{"formula": "δ-AuSn", "sg": "P63/mmc", "xc": "r²SCAN", "cell volume per atom [A^3/atom]": 23.0, "experiment": "volume = 22.35 Å³/atom (diffraction)"}
{"formula": "rock-salt InN", "sg": "Fm-3m", "case": "(001) surface, 11.6 Å film", "xc": "SevenNet-l3i5 (machine-learned potential)", "surface energy [J m-2]": 0.63}
{"formula": "NbW4", "sg": "I4/mmm", "case": "neutral W-on-Nb antisite, 25-atom cell", "xc": "r²SCAN", "mean radial shift ⟨Δr⟩ of the defect's first neighbours (negative if inward) [Å]": -0.017, "largest displacement magnitude among host-lattice atoms [Å]": 0.017}
{"formula": "rock-salt scandium nitride(001) surface", "sg": "Fm-3m", "case": "film thickness 13.4 Å", "xc": "PET-OMAD-S (machine-learned potential)", "surface energy [J m-2]": 1.36}
{"formula": "CsKPtCl3Br3", "sg": "R3m", "case": "(11-20) surface, 11.2 Å film", "xc": "r2SCAN+D3(BJ)-ATM", "valence band maximum below the vacuum level [eV]": 6.95}
{"formula": "PdNb2O3S3", "sg": "Cm", "xc": "DFT-LDA", "mean density of states in a window of roughly ±0.2 eV centred on E_F [states/eV per atom]": 0.129}
{"formula": "Fe2AsI", "sg": "P4mm", "case": "freestanding sheet, 3-layer-thick film", "xc": "rev-vdW-DF2", "energy of cleavage [J m-2]": 0.57}
{"formula": "2H-molybdenum disulphide", "case": "As-for-S substitution, +0.75% biaxial strain in the (0001) plane, 1/16 doping", "xc": "r2SCAN+D3(BJ)-ATM+SOC", "substitution energy E_sub [eV]": 2.08}
{"formula": "Fe2CoNi(110) surface", "sg": "P4/mmm", "case": "film thickness 6.2 Å", "xc": "DFT-LDA", "mean density of states in a window of roughly ±0.2 eV centred on E_F [states/eV per atom]": 1.018, "spin polarization near E_F [%]": -61.64, "largest local magnetic moment (spin contribution) [μB]": 2.887}
{"formula": "Hf3ZrO8", "sg": "Pmm2", "case": "neutral vacant O site (site 6 of 6), 24-site supercell", "xc": "GGA-PBE", "largest displacement magnitude among host-lattice atoms [Å]": 0.099}
{"formula": "CsTlClI(110) surface", "sg": "P4mm", "case": "film thickness 10.2 Å", "xc": "GGA-PBEsol", "surface energy [J m-2]": 0.09}
{"formula": "boron arsenide (BAs)", "sg": "P63/mmc", "case": "freestanding sheet, layer count 1", "xc": "HSE", "calculated direct gap E_g,dir [eV]": 1.194, "experiment": "bulk BAs (F-43m): smallest direct gap = 4.12 eV (298 K, ellipsometry)"}
{"formula": "HfPtSi2(010) surface", "sg": "Pmc21", "case": "film thickness 13.6 Å", "xc": "optB88-vdW", "mean density of states in a window of roughly ±0.2 eV centred on E_F [states/eV per atom]": 0.571}
{"formula": "Fe2PtNi(110) surface", "sg": "Pmmm", "case": "film thickness 8.5 Å", "xc": "GGA-PBEsol", "mean nearest-neighbour distance [Å]": 2.481, "height difference between the highest and lowest nuclei in the film [Å]": 6.412, "shortest nearest-neighbor distance [Å]": 2.433}
{"formula": "ZrCuSiAs", "sg": "P4/nmm", "case": "neutral vacant Zr site, 32-atom supercell, referenced to the pure elements", "xc": "DFT-LDA", "remark": "doubtful: it includes the strain energy of another functional's geometry", "formation energy E_f [eV]": 4.49}
{"formula": "Hg2STe(11-20) surface", "sg": "P3m1", "case": "film thickness 8.8 Å", "xc": "GGA-PBE", "remark": "doubtful: it includes the strain energy of another functional's geometry", "surface energy [J m-2]": 0.08}
{"formula": "Li4Cl3Br(11-20) surface", "sg": "R-3m", "case": "film thickness 9.3 Å", "xc": "r2SCAN+D3(BJ)", "valence band maximum below the vacuum level [eV]": 6.67}
{"formula": "TiPdSi2", "sg": "Pmc21", "case": "(010) surface, 9.5 Å film", "xc": "DFT-LDA", "remark": "doubtful: it includes the strain energy of another functional's geometry", "surface energy [J m-2]": 1.80}
{"formula": "tin disulfide (SnS2)", "sg": "I-42d", "case": "(110) surface plane, film thickness 13.6 Å", "xc": "MS2", "valence band maximum below the vacuum level [eV]": 6.74, "experiment": "SnS2 (P-3m1): ionisation energy = 6.44 eV (single crystal, 300 K, slight surface contamination, possible band bending, XPS)"}
{"formula": "Ga3As2Sb(100) surface", "sg": "C2", "case": "film thickness 6.2 Å", "xc": "GGA-PBEsol", "surface energy [J m-2]": 0.65}
{"formula": "hafnium silicate (HfSiO4)", "sg": "I41md", "xc": "LAK", "CBM effective mass [m₀]": 1.43}
{"formula": "hexagonal sodium antimonide", "sg": "P63/mmc", "xc": "RPBE", "calculated direct gap E_g,dir [eV]": 0.586, "experiment": "band gap = 1.1 eV (hexagonal, n-type photocathode)"}
{"formula": "Al4PAs2Sb", "sg": "Pmm2", "case": "neutral Sb antisite on the P site, 32-site supercell", "xc": "GGA-PBEsol", "calculated largest gap near E_F [eV]": 0.549, "calculated ε(lowest unoccupied) − ε(highest occupied) [eV]": 0.549}
{"formula": "platinum monogermanide (PtGe)", "case": "(010) slab, approximately 7 Å thick, with Co on the outermost Pt sites", "xc": "GGA-PBE", "mean density of states in a window of roughly ±0.2 eV centred on E_F [states/eV per atom]": 0.673, "spin polarization near E_F [%]": -26.50, "largest local magnetic moment (spin contribution) [μB]": 0.312}
{"formula": "MgZnSSe", "sg": "I212121", "xc": "PET-OMat-S+D3(BJ) (machine-learned potential)", "cell volume per atom [A^3/atom]": 22.5}
{"formula": "MgZnO2", "sg": "Cm", "case": "In-for-Zn substitution (site 2 of 3), on 1 of 9 sublattice sites", "xc": "MS2", "remark": "doubtful: it includes the strain energy of another functional's geometry", "substitution energy E_sub [eV]": 1.02}
{"formula": "AlBN2", "sg": "R3m", "xc": "HSE06@PBE", "calculated direct gap E_g,dir [eV]": 5.378}
{"formula": "Zn2STe", "sg": "P3m1", "xc": "GGA-PBEsol", "unit-cell parameter a [Å]": 4.032, "c [Å]": 6.634, "crystal density [g cm⁻³]": 5.163, "mean nearest-neighbour distance [Å]": 2.399, "average distance from Zn to its 4 nearest neighbors [Å]": 2.481}
{"formula": "PdNiAuAg", "sg": "Cm", "xc": "SevenNet-l3i5 (machine-learned potential)", "bulk modulus K [GPa]": 141}
{"formula": "IrCo3Si4", "sg": "R3", "case": "neutral Si vacancy (next to 6 Co, 1 Ir and 6 Si), 32-atom cell", "xc": "GGA-PBEsol", "mean radial shift ⟨Δr⟩ of the defect's first neighbours (negative if inward) [Å]": -0.012, "largest displacement magnitude among host-lattice atoms [Å]": 0.110}
{"formula": "YSc2N3", "sg": "P-3m1", "case": "Hf-for-Sc substitution, on 1 of 8 sublattice sites", "xc": "DFT-LDA", "mean density of states in a window of roughly ±0.4 eV centred on E_F [states/eV per atom]": 0.083}
{"formula": "6H-SiC", "sg": "P63mc", "case": "P substituting for Si (site 3 of 3), 16.7% P", "xc": "PBEsol+D3(BJ)", "remark": "doubtful", "calculated largest gap near E_F [eV]": 0.948, "experiment": "undoped SiC (6H, P63mc): band gap = 2.86 eV (298 K, indirect)"}